Computed values

We ran r2SCAN+rVV10 on bismuth platinum oxide (Bi$_2$PtO$_6$) (P2$_1$/c) and found that its cell volume per atom is 13 Å³ per atom.

We ran r2SCAN+rVV10 on LaGeP2 (P1) and found that its cell volume per atom is 22 Å³ per atom.

When the Co-Rh-Pd-Sn compound Co$_6$Rh$_4$Pd$_9$Sn (P4/mmm) is calculated with DFT-r2SCAN, the cell volume per atom is 14 Å³ per atom.

We ran DFT-r2SCAN on tungsten iridium silicide (WIr$_3$Si$_4$) (Cm) and found that its cell volume per atom is 14 Å³ per atom.

We ran DFT-r2SCAN on TaMn7Ni8As8 (R3m) and found that its cell volume per atom is 15 Å³ per atom.

We ran DFT-r2SCAN on the La-Cu-Au compound LaCu$_2$Au$_4$ (Cmcm) and found that its cell volume per atom is 18 Å³ per atom.

We ran DFT-PBEsol on the Ir-Mo-Ga compound Ir$_2$MoGa (I4/mmm) and found that its cell volume per atom is 14 Å³ per atom.

We ran DFT-r2SCAN on Sr2LaO3 (C2/m) and found that its cell volume per atom is 17 Å³ per atom.

When Re4Os5B (P-3m1) is calculated with DFT-r2SCAN, the cell volume per atom is 13 Å³ per atom.

When sodium lithium titanium telluride (Na$_2$Li$_4$Ti$_4$Te$_9$) (P3m1) is calculated with DFT-r2SCAN, the cell volume per atom is 25 Å³ per atom.

We ran DFT-PBEsol on the Zr-Ti-V-Mn compound ZrTiVMn$_3$ (P6$_3$mc) and found that its cell volume per atom is 14 Å³ per atom.

We ran DFT-r2SCAN on the Ti-Nb-Al compound Ti$_2$NbAl$_2$ (P2$_1$/m) and found that its cell volume per atom is 17 Å³ per atom.

We ran r2SCAN+rVV10 on Hg2 Sc1 Sn1 (#139) and found that its cell volume per atom is 24 Å³ per atom.

When CoPd2ZrO6 (P-1) is calculated with r2SCAN+U, the cell volume per atom is 11 Å³ per atom.

We ran DFT-r2SCAN on the Hf-Sn compound HfSn$_3$ (Pmma) and found that its cell volume per atom is 25 Å³ per atom.

When the Sc-Ti-Co compound ScTiCo$_6$ (Fm$\bar{3}$m) is calculated with DFT-r2SCAN, the cell volume per atom is 12 Å³ per atom.

When Y2Cu2O5 (Pmmn) is calculated with r2SCAN+U, the cell volume per atom is 14 Å³ per atom. Experiment gives Y2Cu2O5 (Pna21) a volume of 13.14 Å³/atom (diffraction).

We ran DFT-r2SCAN on Ba$_5$CuC$_2$O$_2$ (C2/m) and found that its cell volume per atom is 28 Å³ per atom.

We ran DFT-r2SCAN on chalcopyrite BeSiAs$_2$ and found that its cell volume per atom is 19 Å³ per atom.

We ran DFT-r2SCAN on molybdenum germanide (Mo$_3$Ge$_2$) (C2/m) and found that its cell volume per atom is 15 Å³ per atom.

We ran DFT-r2SCAN on Cu2SiO4 (I-42m) and found that its cell volume per atom is 11 Å³ per atom.

When FeGeTe$_3$ (C2/m) is calculated with r2SCAN+rVV10, the cell volume per atom is 28 Å³ per atom.

When the Mn-Co-Be-Al compound Mn$_2$Co$_3$Be$_{20}$Al$_5$ (I$\bar{4}$m2) is calculated with DFT-r2SCAN, the cell volume per atom is 9 Å³ per atom.

We ran DFT-r2SCAN on gallium silicide (Ga$_5$Si) (P4/mmm) and found that its cell volume per atom is 19 Å³ per atom.